First-principles data

aluminum thiophosphate in #16 by rev-vdW-DF2 => atomic volume 25.0 Å^3/atom; vs experiment: volume 23.99 Å³/atom (diffraction)
Ti(N3)Cl3 in Cm by r2SCAN+rVV10 => atomic volume 19.0 Å^3/atom
zircon-type ScAsO4 in I41/amd by DFT-r2SCAN => atomic volume 11.5 Å^3/atom
cesium potassium bismuth fluoride CsK2BiF6 in #47 by DFT-HSE06 => atomic volume 19.7 Å^3/atom
TiMnCoPd intermetallic in #216 by DFT-r2SCAN => atomic volume 14.1 Å^3/atom
TlFeS2 in I-4m2 by r2SCAN+rVV10 => atomic volume 22.2 Å^3/atom; vs experiment: TlFeS2 (C2/m): volume 23.69 Å³/atom (diffraction)
sodium barium iodide NaBaI3 in #62 by DFT-r2SCAN => atomic volume 40.7 Å^3/atom
cesium nickel iodide Cs2NiI4 in #123 by r2SCAN+rVV10 => atomic volume 48.4 Å^3/atom
rubidium bismuth fluoride RbBi2F7 in #12 by DFT-r2SCAN => atomic volume 18.6 Å^3/atom
niobium pentoxide in #3 by DFT-HSE06 => atomic volume 12.3 Å^3/atom; vs experiment: Nb2O5 (C2/c): volume 11.91 Å³/atom (diffraction)
Al5AsO9 in #36 by r2SCAN+rVV10 => atomic volume 11.3 Å^3/atom
lithium bismuth telluride Li4Bi2Te in #139 by optB86b-vdW => atomic volume 23.8 Å^3/atom
SrSiTeO6 in P312 by DFT-r2SCAN => atomic volume 12.8 Å^3/atom
KCoClF3 in #100 by r2SCAN+rVV10 => atomic volume 14.8 Å^3/atom
calcium palladium silicide CaPdSi3 in #107 by DFT-r2SCAN => atomic volume 17.6 Å^3/atom
bismuth sulfoiodide in #156 by HSE06+D3 => atomic volume 30.7 Å^3/atom; vs experiment: BiSI (Pnma): volume 29.62 Å³/atom (diffraction)
TbPo in #225 by DFT-r2SCAN => atomic volume 31.7 Å^3/atom; vs experiment: volume 30.58 Å³/atom (diffraction)
ZnGaO(AsO4) in #15 by DFT-r2SCAN => atomic volume 11.9 Å^3/atom
CaGe2P2 in #166 by r2SCAN+rVV10 => atomic volume 20.4 Å^3/atom
thallium cadmium selenide Tl2CdSe2 in #72 by r2SCAN+rVV10 => atomic volume 30.3 Å^3/atom
CsWO3F in Cmc21 by DFT-r2SCAN => atomic volume 16.8 Å^3/atom
silver niobium molybdenum oxide AgNbMoO6 in #8 by DFT-r2SCAN => atomic volume 13.7 Å^3/atom
Rh3PbSn2 intermetallic in #189 by DFT-r2SCAN => atomic volume 19.9 Å^3/atom
BaN6 in P63/m by DFT-r2SCAN => atomic volume 24.8 Å^3/atom
yttrium mercury sulfide Y2HgS4 in #227 by DFT-r2SCAN => atomic volume 25.6 Å^3/atom
LiIr intermetallic in #187 by DFT-r2SCAN => atomic volume 13.2 Å^3/atom; vs experiment: volume 13.36 Å³/atom (diffraction)
silver copper niobium selenide AgCu2NbSe4 in #111 by DFT-r2SCAN => atomic volume 24.8 Å^3/atom
CaZn intermetallic in #63 by r2SCAN+rVV10 => atomic volume 25.8 Å^3/atom
CaPd2Ga intermetallic in #225 by DFT-r2SCAN => atomic volume 17.4 Å^3/atom
calcium tin selenide CaSnSe2 in #166 by r2SCAN+rVV10 => atomic volume 26.8 Å^3/atom
Li2WO3(TeO3) in #143 by r2SCAN+rVV10 => atomic volume 11.2 Å^3/atom; vs experiment: Li2WO3(TeO3) (P21/c): volume 12.21 Å³/atom (293 K, diffraction)
YSnTe in P4/nmm by DFT-r2SCAN => atomic volume 28.3 Å^3/atom